crystal, symmetry, expt., theory, remark, result
ZrCuRbS₃, Cmcm, "a = 3.76 Å (single crystal, 293 K, single-crystal X-ray diffraction, on the paper's own axes)", r2SCAN0, -, a 3.765 Å; b 14.699 Å; cell length c 9.819 Å
IrSb3, Im-3, a = 9.253 Å, optB86b-vdW, -, a 9.347 Å
isoferroplatinum (Pt₃Fe), -, a = 3.866 Å (isoferroplatinum), r2SCAN+D3, -, a 3.867 Å
C15 Fe₂Y, -, a = 7.355 Å (MgCu2 type), vdW-DF3-opt2, -, a 7.177 Å
EuTiO3, Pm-3m, a = 3.89 Å (cubic perovskite), DFT-r2SCAN, -, a 3.907 Å
Mn5Si3-type Zr₅Si₃, -, "a = 7.87, c = 5.547 Å (impurity-stabilised (C, N, B or O))", MS2, -, a 7.974 Å; cell length c 5.550 Å
Ta₃N₅, Cmcm, "a = 3.886, b = 10.212, c = 10.262 Å (diffraction, on the paper's own axes)", vdW-DF2, -, a 3.934 Å; b 10.502 Å; cell length c 10.559 Å
Ca₂Ge, Pnma, "a = 7.734, b = 4.834, c = 9.069 Å (diffraction, on the paper's own axes)", r2SCAN+D4, -, a 7.624 Å; b 4.822 Å; cell length c 8.995 Å
TaFe2, P63/mmc, "a = 4.81, c = 7.86 Å (C14)", rVV10, -, a 4.784 Å; cell length c 7.898 Å
chalcopyrite CdGeAs₂, -, "a = 5.943, c = 11.217 Å (tetragonal)", OFR2, -, a 5.937 Å; cell length c 11.251 Å
PrB6, Pm-3m, "a = 4.13 Å (cubic, X-ray diffraction)", PBE0, -, a 4.130 Å
Mn7SiO12, I41/acd, "a = 9.432, c = 18.703 Å (braunite, single crystal, X-ray diffraction)", DFT-PBE, -, a 9.530 Å; cell length c 18.710 Å
FeSi-type OsSi, -, a = 4.729 Å, AM05, -, a 4.727 Å
KTP-type TlTiO₅P, -, "a = 12.906, b = 6.468, c = 10.519 Å (293 K, diffraction, on the paper's own axes)", r2SCAN0, -, a 12.890 Å; b 6.473 Å; cell length c 10.486 Å
AlB2-type HoB₂, -, a = 3.281 Å (AlB2 type), revPBE+D3, -, a 3.243 Å; cell length c 3.799 Å
AlTaNi₂, Fm-3m, a = 5.96 Å, PBE0, -, a 5.933 Å
D8₈ Mn₅Si₃, -, "a = 6.912, c = 4.812 Å", PBE0, -, a 7.096 Å; cell length c 4.905 Å
Na₃Li(SO₄)₂·6H₂O, R3c, "a = 8.44, c = 30.19 Å", rVV10, -, a 8.400 Å; cell length c 30.077 Å
HoCoO3, Pnma, "a = 5.416, b = 7.375, c = 5.144 Å (diffraction, on the paper's own axes)", PBE+D3, -, a 5.466 Å; b 7.330 Å; cell length c 5.085 Å
K₂SiO₃, P2₁/c, -, DFT-PBE, it relaxed far from the starting structure, a 6.321 Å; b 13.362 Å; cell length c 15.942 Å; crystallographic angle β 108.23 °
GaY, Cmcm, "a = 4.302, b = 10.86, c = 4.073 Å (diffraction, on the paper's own axes)", DFT (LDA), -, a 4.230 Å; b 10.668 Å; cell length c 3.973 Å
Ba4Ag3Ge20, Pm-3n, "a = 10.847 Å (clathrate type I, 298 K)", DFT (LDA), -, a 10.689 Å
PtTe, R-3m, "a = 3.961, c = 19.815 Å (ZrCl-type rhombohedral, 200 K, hexagonal setting, single crystal x-ray diffraction)", revPBE, -, a 4.037 Å; cell length c 21.030 Å
Bi12GeO20, I23, a = 10.146 Å (body-centred cubic), DFT-PBE, -, a 10.336 Å
Bi₂Ca, Cmcm, "a = 4.721, c = 4.619 Å (ZrSi2-type orthorhombic, 273 K, Cmcm setting, powder X-ray diffraction, on the paper's own axes)", HSEsol, -, a 4.734 Å; b 16.895 Å; cell length c 4.485 Å
chalcopyrite CuInS2, I-42d, "a = 5.527, c = 11.149 Å (powder X-ray diffraction)", DFT-PBE, -, a 5.579 Å; cell length c 11.238 Å
Gd₂O₃, Ia-3, "a = 10.811 Å (293 K, diffraction)", revPBE, -, a 10.923 Å
orthorhombic PtSi, Pnma, "a = 5.577 Å (diffraction, on the paper's own axes)", RPBE, -, a 5.684 Å; b 3.650 Å; cell length c 6.021 Å
rock salt RbI, Fm-3m, a = 7.34 Å, DFT-PBEsol, -, a 7.293 Å
chalcopyrite AlAgSe₂, -, a = 5.968 Å, HSEsol, -, a 5.931 Å; cell length c 10.901 Å
cubic SrF₂, -, a = 5.8 Å (300 K), DFT-PBE, -, a 5.856 Å
Ni3Ti-type Pd₃Hf, -, "a = 5.595, c = 9.192 Å (diffraction)", DFT-r2SCAN, -, a 5.625 Å; cell length c 9.232 Å